DFT results

ferroelectric LiTaO3 in R3c (+2.25% biaxial strain in the (0001) plane, other dimensions held) was studied in r2SCAN meta-GGA, where its calculated smallest direct gap equals 4.112 eV. As measured, unstrained LiTaO3 (R3c) has a smallest direct gap of 4.9 eV (298 K). Within r2SCAN meta-GGA, Si5C4Ge in Imm2 (-2.25% biaxial strain in the (001) plane) is found to have a lattice constant a of 3.087 Å, a lattice constant b of 16.06 Å, a lattice constant c of 4.664 Å, a density of 3.750 g/cm³, a mean distance to the nearest neighbour of 1.926 Å and a shortest distance from Ge to its first shell of neighbours of 2.268 Å. tetragonal Y<sub>2</sub>CoSn<sub>8</sub> in P4/mmm, no. 123 was studied in DFT (PBE), where its density of states within about 0.4 eV of the Fermi level equals 0.544 states/eV per atom. rhombohedral AgLiCl<sub>2</sub> in R-3m, no. 166 (uniaxial [0001] strain of +0.5%) was studied in MACE-MPA-0+D3(BJ) (machine-learned potential), where its volume equals 18.6 Å³/atom. Sr2CrReO6 in Fm-3m (-3% biaxial strain in the (111) plane) was studied in DFT (PBE) (remark: doubtful), where its magnetic moment equals 0.10 μB/atom. As measured, Sr2CrReO6 (Fm-3m) has a saturation moment per atom of 0.129 μB (film, magnetometry). GdLaO3 in P3m1 was studied in SevenNet-0 (machine-learned potential) (remark: without LO-TO splitting), where its highest zone-center phonon equals 448 cm-1. Within DFT (PBEsol), hexagonal Ni<sub>4</sub>SiGe in P-6m2, no. 187 (cell parameters taken from Ir<sub>4</sub>SiGe) is found to have a density of states within about 0.2 eV of the Fermi level of 0.769 states/eV per atom. tetragonal CPb<sub>9</sub> in I-4, no. 82 was studied in DFT-LDA (remark: doubtful: it includes the strain energy of another functional's geometry), where its formation energy equals 0.45 eV/atom.